Calculated properties

Ru₅Ni (Cmmm)
functional: GGA-PBEsol
bulk modulus: 320 GPa

CoNi₃Cu₄ (P4̄m2)
functional: PET-OMat-S (machine-learned potential)
bulk modulus: 174 GPa

MnCoIn (I4mm)
functional: GGA-PBEsol
bulk modulus: 125 GPa

TlAu₂Sb (P4/mmm)
functional: SevenNet-l3i5 (machine-learned potential)
bulk modulus: 59 GPa

Ta₂Ag (Fmmm)
functional: GGA-PBEsol
bulk modulus: 178 GPa

Pd₆AuLi (P4/mmm)
functional: GGA-PBEsol
bulk modulus: 168 GPa

MgCo₄In₃ (P4/mmm)
functional: rVV10
bulk modulus: 126 GPa

TaPtSi (Pnma)
functional: r²SCAN
bulk modulus: 240 GPa

K₄Cu₂PSb (Amm2)
functional: r²SCAN
bulk modulus: 23 GPa

Sr₂AuP (R3m), same cell size and shape as Ba₂AuP
functional: GGA-PBEsol
bulk modulus: 18 GPa

Cs2AgAuSe2 (P-6m2)
functional: LDA+SOC
bulk modulus: 40 GPa

Sc8Ge4TeSe3 (R-3m)
functional: PET-OMat-S (machine-learned potential)
bulk modulus: 69 GPa

SnGeSe₃ (P3̄1m)
functional: r²SCAN+rVV10
bulk modulus: 31 GPa

Ir₃Pt₄Cu (P4/mmm)
functional: MACE-MPA-0 (machine-learned potential)
bulk modulus: 267 GPa

Li2CdSn (F-43m), on the lattice of Li2MgSn
functional: r²SCAN
bulk modulus: 42 GPa

Sc4PtAg3 (P4/mmm)
functional: PET-OMAD-S (machine-learned potential)
bulk modulus: 95 GPa

LaHf₅N₄ (C2/m)
functional: PET-OMat-S (machine-learned potential)
bulk modulus: 168 GPa

Zr₂CoSb (P2₁/m)
functional: r²SCAN
bulk modulus: 125 GPa

LaAu₄Ag (F4̄3m)
functional: PET-OMat-S (machine-learned potential)
bulk modulus: 100 GPa

RbCaSbBr₆ (P312)
functional: HSE
bulk modulus: 11 GPa

In4GaSb5 (I-4)
functional: SevenNet-l3i5+D3(BJ) (machine-learned potential)
bulk modulus: 42 GPa

Mg₂TiCd (P4/mmm)
functional: MACE-MPA-0 (machine-learned potential)
bulk modulus: 60 GPa

vanadium disilicide (I4/mmm)
functional: PET-OMat-S (machine-learned potential)
bulk modulus: 168 GPa
lab value: VSi2 (P6222): bulk modulus = 167.2 GPa (single crystal, Hill average of measured single-crystal elastic constants)

Mn₂Hg₅Ga (Pbam)
functional: PET-OMat-S (machine-learned potential)
remark: not the ground state
bulk modulus: 35 GPa